| Compound | Symmetry | System | Functional | Remark | Result | lab value |
|---|---|---|---|---|---|---|
| MoS2Se2W | P-6m2, hexagonal | external pressure of 2 GPa | PBE0 | - | calculated smallest direct gap 1.862 eV | MoS2Se2W (alloy, P63/mmc): optical gap = 1.74 eV (nanostructure, UV-Vis absorbance) |
| Ti2W5 | Fmmm | -1% uniaxial strain along [100] | BLYP | - | V/N 16.7 Å³/atom | - |
| MoNbO5 | Amm2, orthorhombic | - | RPBE | - | calculated band gap 0.00 eV | - |
| Ni3PtSi4 | Pm, monoclinic | (001) biaxial strain, ε = +1% | MACE-MPA-0 (machine-learned potential) | - | E_strain 1.840 meV per atom; average in-plane normal stress (+ tensile, − compressive) 2.246 GPa | - |
| CCsNO | Pnma, orthorhombic | - | MACE-MPA-0 (machine-learned potential) | - | V/N 25.2 Å³/atom | - |
| CCaCo2O | Fmmm, orthorhombic | - | PBE | - | V/N 14.4 Å³/atom | - |
| zirconium germanate (ZrGeO4) | P21/m, monoclinic | external pressure of 6 GPa | HSE06@PBE | - | calculated band gap 5.54 eV | - |
| WRu3O8 | Pmmm | -0.5% biaxial strain in the (001) plane | r²SCAN | - | length of lattice vector a 3.054 Å; b lattice parameter 6.411 Å; lattice constant c 6.524 Å; ρ 7.995 g/cm³; mean distance to the closest neighbouring atom 1.949 Å; d_min(Ru–first shell) 1.949 Å | - |
| cubic CsSnBr3 | Pm-3m | +2.4% biaxial strain in the (111) plane, other dimensions held | GW (G₀W₀@PBE) | - | calculated smallest direct gap 1.049 eV | - |
| Ba2O6PbTi | P4/mmm, tetragonal | external pressure of 5 GPa | PBE | doubtful | calculated band gap 0.27 eV | - |
| HgS3Zn2 | P63mc, hexagonal | - | PBE+D3 | - | electron effective mass m* 0.13 m_e | - |
| CNSi2 | R-3m, rhombohedral | - | PBE | - | density of electronic states g(E) within roughly 0.2 eV on either side of the Fermi level 0.154 states/eV per atom; Fermi-surface average of vF 11.06 10⁵ m/s | - |
| Al2O6SrZr | Imm2, orthorhombic | external pressure of 6 GPa | PBE | - | length of lattice vector a 5.298 Å; b lattice parameter 7.414 Å; lattice constant c 5.230 Å; ρ 5.316 g/cm³; mean distance to the closest neighbouring atom 1.954 Å; d_min(Al–first shell) 1.840 Å | - |
| H2KLiS2 | P-4m2, tetragonal | - | GW (G₀W₀@LDA) | - | calculated band gap 4.95 eV | - |
| NbO6Sr2Zr | P4/mmm, tetragonal | - | MACE-MPA-0 (machine-learned potential) | - | bulk modulus K 159 GPa | - |
| CdHgI4 | P-4m2, tetragonal | - | PBE+D3(BJ) | - | bulk modulus K 14 GPa | - |
| Mg3SeTe2 | C222, orthorhombic | - | PBEsol | - | electron effective mass m* 0.15 m_e | - |
| simple cubic germanium | Pm-3m, cubic | - | PET-OMat-S (machine-learned potential) | - | highest zone-center phonon frequency of the computed cell 92.74 1/cm | - |
| HfO6PbSr2 | C2/m, monoclinic | - | LDA | doubtful: it includes the strain energy of another functional's geometry | formation energy per atom -2.88 eV per atom | - |
| cuprous sulfide (Cu2S) | I41/amd, tetragonal | (001) biaxial strain, ε = +2.25% | PBEsol | - | V/N 15.1 Å³/atom | unstrained Cu2S (P43212): volume = 15.02 Å³/atom (diffraction) |
| AgCl5Rb4 | Immm, orthorhombic | - | PW91 | doubtful | directionally averaged hole effective mass (harmonic mean) 3.354 m_e | - |
| bismuth indate (BiInO3) | R32, rhombohedral | - | PBEsol | - | V/N 14.6 Å³/atom | BiInO3 (Pna21): volume = 13.99 Å³/atom (diffraction) |
| zinc-blende indium(III) phosphide | - | - | PBE | - | V/N 26.5 Å³/atom | volume = 25.27 Å³/atom (diffraction) |
| lanarkite-type dilead molybdate | - | - | LAK | - | directionally averaged hole effective mass (harmonic mean) 2.008 m_e | - |
| CSi7 | P-43m, cubic | - | rev-vdW-DF2 | doubtful | density of electronic states g(E) within roughly 0.2 eV on either side of the Fermi level 0.046 states/eV per atom | - |
| Ge3S4Sn | C2/m, monoclinic | (001) biaxial strain, ε = -1% | PBEsol | - | E_strain 1.880 meV per atom; average in-plane normal stress (+ tensile, − compressive) -1.373 GPa | - |
| AlAsGaP | Pmm2, orthorhombic | (010) biaxial strain, ε = +2.4% | HSE06@PBE | - | calculated smallest direct gap 1.971 eV | - |
| LuGaAl2O6 | R3 | +2.4% biaxial strain in the (10-10) plane | PBE | - | average in-plane normal stress (+ tensile, − compressive) 6.699 GPa | - |
| Ge3Sn | P-3m1, trigonal | - | PBE0 | doubtful: the step to a band edge, which was taken from another method's bands, may not hold here | calculated smallest direct gap 0.493 eV | - |
| GePd2Si | Pmc21, orthorhombic | - | PBEsol | - | V/N 15.4 Å³/atom | - |
| Re3Ga | Cmcm | - | LDA (VWN) | - | calculated band gap 0.00 eV | - |
| CrCu2F7Ni | Imma, orthorhombic | - | PBE+U | - | formation energy per atom -2.11 eV per atom | - |